First-principles data

r2SCAN predicts that VPt [P4/mmm, tetragonal] (+4.5% isotropic strain within the (100) plane) has a lattice constant c of 4.061 Å, a density of 13.56 g/cm³, a mean distance to the nearest neighbour of 2.645 Å, a shortest distance from Pt to its first shell of neighbours of 2.645 Å, a longest distance from Pt to its first shell of neighbours of 2.805 Å and a strain normal to the (100) plane of -1.470 %. Measurements on unstrained VPt (P4/mmm) find a = 2.694, c = 3.88 Å (diffraction). HSE06 gives Ag₃CuCl₄ [I4̄2m, tetragonal] (+1.2% isotropic strain within the (100) plane) a lattice constant c of 11.88 Å, a density of 4.279 g/cm³, a mean distance to the nearest neighbour of 2.463 Å, a shortest distance from Ag to its first shell of neighbours of 2.620 Å, a longest distance from Ag to its first shell of neighbours of 2.629 Å and a strain normal to the (100) plane of -2.087 %. r2SCAN predicts that LaCoNiP₂ [I4̄m2, tetragonal] (+1% isotropic strain within the (001) plane) (remark: doubtful: two programs disagree under PBEsol) has a lattice constant c of 10.98 Å and a strain normal to the (001) plane of -1.345 %. HSE06 predicts that Cd₂Zn₄S₃Se₃ [P3m1, trigonal] (-0.5% isotropic strain within the (101̄0) plane) has a lattice constant c of 19.92 Å, a density of 4.889 g/cm³, a mean distance to the nearest neighbour of 2.432 Å, a shortest distance from Zn to its first shell of neighbours of 2.343 Å, a longest distance from Zn to its first shell of neighbours of 2.468 Å and a strain normal to the (10-10) plane of 0.454 %. r2SCAN+D3(BJ) gives GaBNAs [P6̄m2, hexagonal] (P = 2 GPa) (remark: doubtful: two programs disagree under rev-vdW-DF2) a lattice constant c of 6.548 Å. r2SCAN gives SrCuTeF [P4/nmm] (-1.2% uniaxial strain along [100]) a lattice constant c of 9.274 Å, a density of 6.003 g/cm³, a mean distance to the nearest neighbour of 2.573 Å, a shortest distance from Cu to its first shell of neighbours of 2.650 Å, a longest distance from Cu to its first shell of neighbours of 2.980 Å and a mean transverse strain of 0.380 %. Experimentally, unstrained SrCuTeF (P4/nmm) has a = 4.247, c = 9.2 Å (diffraction cell quoted from ICSD entry 183708). r2SCAN+D3(BJ) predicts that Hf3Te2 [I4/mmm] (+1.5% uniaxial strain along [100]) has a lattice constant c of 18.17 Å, a density of 10.59 g/cm³, a mean distance to the nearest neighbour of 2.941 Å, a shortest distance from Hf to its first shell of neighbours of 2.923 Å, a longest distance from Hf to its first shell of neighbours of 3.737 Å and a mean transverse strain of -0.510 %. In experiments on unstrained Hf3Te2 (I4/mmm), a = 3.684, c = 17.901 Å (cell quoted from ICSD entry 75936). HSE06 predicts that Li₂CdGeSe₂Te₂ [Fmm2, orthorhombic] (+2% isotropic strain within the (010) plane) (remark: doubtful: two programs disagree under PBEsol) has a lattice constant c of 12.35 Å. r2SCAN predicts that yttrium nickel borocarbide [I4/mmm, tetragonal] (-2.4% isotropic strain within the (100) plane) has a lattice constant c of 10.16 Å, a density of 6.345 g/cm³, a mean distance to the nearest neighbour of 1.831 Å, a shortest distance from Y to its first shell of neighbours of 2.487 Å, a longest distance from Y to its first shell of neighbours of 2.487 Å and a strain normal to the (100) plane of 2.295 %. In the lab, unstrained YNi2B2C (I4/mmm) shows a = 3.529, c = 10.538 Å (300 K). r2SCAN predicts that Mg₂Zn₃Se₂Te₃ [R3m, rhombohedral] (remark: doubtful: two programs disagree under PBEsol) has a lattice constant c of 52.77 Å. r2SCAN gives LuSb₂O₄Cl [P4/mmm, tetragonal] (+1.6% isotropic strain within the (100) plane) a lattice constant c of 8.895 Å, a density of 6.868 g/cm³, a mean distance to the nearest neighbour of 2.318 Å, a shortest distance from Sb to its first shell of neighbours of 2.141 Å, a longest distance from Sb to its first shell of neighbours of 2.168 Å and a strain normal to the (100) plane of -1.174 %. r2SCAN+D3(BJ) predicts that zirconium(IV) molybdate [C2/m, monoclinic] (remark: doubtful: two programs disagree under rVV10) has a lattice constant c of 5.494 Å. r2SCAN gives La₆MoO₁₂ [R3̄, rhombohedral] (+0.75% isotropic strain within the (101̄0) plane) a lattice constant c of 10.01 Å, a density of 6.077 g/cm³, a mean distance to the nearest neighbour of 2.192 Å, a shortest distance from La to its first shell of neighbours of 2.324 Å, a longest distance from La to its first shell of neighbours of 2.804 Å and a strain normal to the (10-10) plane of -0.698 %. r2SCAN gives Ti₂CGe MAX phase [P6₃/mmc, hexagonal] (+0.5% isotropic strain within the (101̄0) plane) a lattice constant c of 12.96 Å, a density of 5.594 g/cm³, a mean distance to the nearest neighbour of 2.275 Å, a shortest distance from C to its first shell of neighbours of 2.120 Å, a longest distance from C to its first shell of neighbours of 2.128 Å and a strain normal to the (10-10) plane of -0.299 %. When unstrained Ti2CGe (P63/mmc) is measured, a = 3.078, c = 12.934 Å (298 K) and the density is 5.68 g/cm³ (theoretical density from lattice parameters). HSE06 predicts that caesium hexafluoroosmate(V) [R3̄, rhombohedral] (uniaxial strain ε = -3% along [11̄00]) has a lattice constant c of 8.304 Å, a density of 4.715 g/cm³, a mean distance to the nearest neighbour of 2.032 Å and a mean transverse strain of 0.394 %. In the lab, unstrained CsOsF6 (R-3) shows c = 8.12 Å (powder XRD). r2SCAN predicts that CsKZrF₆ [P312, trigonal] (-4.5% isotropic strain within the (101̄0) plane) has a lattice constant c of 5.527 Å, a density of 3.162 g/cm³, a mean distance to the nearest neighbour of 2.184 Å, a shortest distance from F to its first shell of neighbours of 2.014 Å, a longest distance from F to its first shell of neighbours of 2.020 Å and a strain normal to the (10-10) plane of 4.226 %. r2SCAN+D3(BJ) gives SrHgAsI [R3̄m, rhombohedral] (remark: doubtful) a lattice constant c of 43.77 Å. r2SCAN gives SrHgSi [P63/mmc] (+1.6% uniaxial strain along [0001]) a lattice constant c of 9.139 Å, a density of 6.614 g/cm³ and a mean distance to the nearest neighbour of 2.874 Å. r2SCAN predicts that Cd₂SiS₄ [I4̄2m, tetragonal] (uniaxial strain ε = +1% along [100]) has a lattice constant c of 9.640 Å, a density of 3.639 g/cm³, a mean distance to the nearest neighbour of 2.249 Å, a shortest distance from Si to its first shell of neighbours of 2.130 Å, a longest distance from Si to its first shell of neighbours of 2.130 Å and a mean transverse strain of -0.350 %. r2SCAN gives Hf2Ti2P [P-3m1] (remark: doubtful) a lattice constant c of 10.00 Å. r2SCAN predicts that dimanganese boride [I4/mcm, tetragonal] (-1% isotropic strain within the (100) plane) has a lattice constant c of 4.030 Å, a density of 7.903 g/cm³, a mean distance to the nearest neighbour of 2.095 Å, a shortest distance from B to its first shell of neighbours of 2.015 Å, a longest distance from B to its first shell of neighbours of 2.149 Å and a strain normal to the (100) plane of 0.833 %. In experiments on unstrained Mn2B (CuAl2 type, I4/mcm), a = 5.148, c = 4.208 Å (X-ray diffraction) and the density is 7.19 g/cm³ (X-ray density, X-ray diffraction). r2SCAN predicts that D019 WCo₃ (-1.5% isotropic strain within the (101̄0) plane) has a lattice constant c of 4.047 Å, a density of 13.44 g/cm³, a mean distance to the nearest neighbour of 2.455 Å, a shortest distance from W to its first shell of neighbours of 2.489 Å, a longest distance from W to its first shell of neighbours of 2.539 Å and a strain normal to the (10-10) plane of 1.095 %. Measurements on unstrained WCo3 (DO19, P63/mmc) find a = 5.12, c = 4.12 Å. HSE06 predicts that AgInTe₂O₈ [C2/m, monoclinic] (remark: doubtful: two programs disagree under PBEsol) has a lattice constant c of 7.819 Å. r2SCAN gives NiAs-type scandium monotelluride (uniaxial strain ε = +3% along [112̄0]) (remark: doubtful) a lattice constant c of 6.802 Å. Experiment gives unstrained ScTe (NiAs type, P63/mmc) a = 4.12, c = 6.748 Å (298 K).